Computed values

vdW-DF-cx gives tetragonal Bi1 Cs1 Na2 Se4 [I-42m, #121] (remark: without LO-TO splitting) a highest-frequency Γ mode without LO–TO splitting of 209 1/cm.
PET-OMAD-S (machine-learned potential) predicts that tetragonal Nb2 Ta5 [I4/mmm, #139] (remark: without LO-TO splitting) has a highest-frequency Γ mode without LO–TO splitting of 191 1/cm.
r2SCAN+D3(BJ) predicts that C2N2Se3 [Pnma] (remark: without LO-TO splitting) has a highest-frequency Γ mode without LO–TO splitting of 2186 1/cm. In the lab, C2N2Se3 (Pnma) shows a highest zone-centre phonon of 2130 cm⁻¹ (powder, ATR FT-IR).
r2SCAN+D3(BJ) predicts that trigonal Mo2 S1 Se3 [P3m1, #156] (-3% equibiaxial strain in (0001)) (remark: without LO-TO splitting) has a highest-frequency Γ mode without LO–TO splitting of 452 1/cm.
PET-OMat-S (machine-learned potential) predicts that orthorhombic As1 Li1 N1 P1 [I2₁2₁2₁, #24] (remark: without LO-TO splitting) has a highest-frequency Γ mode without LO–TO splitting of 792 1/cm.
GGA-PBEsol gives monoclinic In1 La1 Sr2 Te4 [P2/m, #10] (remark: without LO-TO splitting) a highest-frequency Γ mode without LO–TO splitting of 145 1/cm.
GGA-PBEsol gives tetragonal Co2 Mo1 Ni1 [P4/mmm, #123] (remark: without LO-TO splitting) a highest-frequency Γ mode without LO–TO splitting of 252 1/cm.
GFN1-xTB (tight binding) gives PtNi2Si4 [R-3m] (remark: without LO-TO splitting) a highest-frequency Γ mode without LO–TO splitting of 289 1/cm.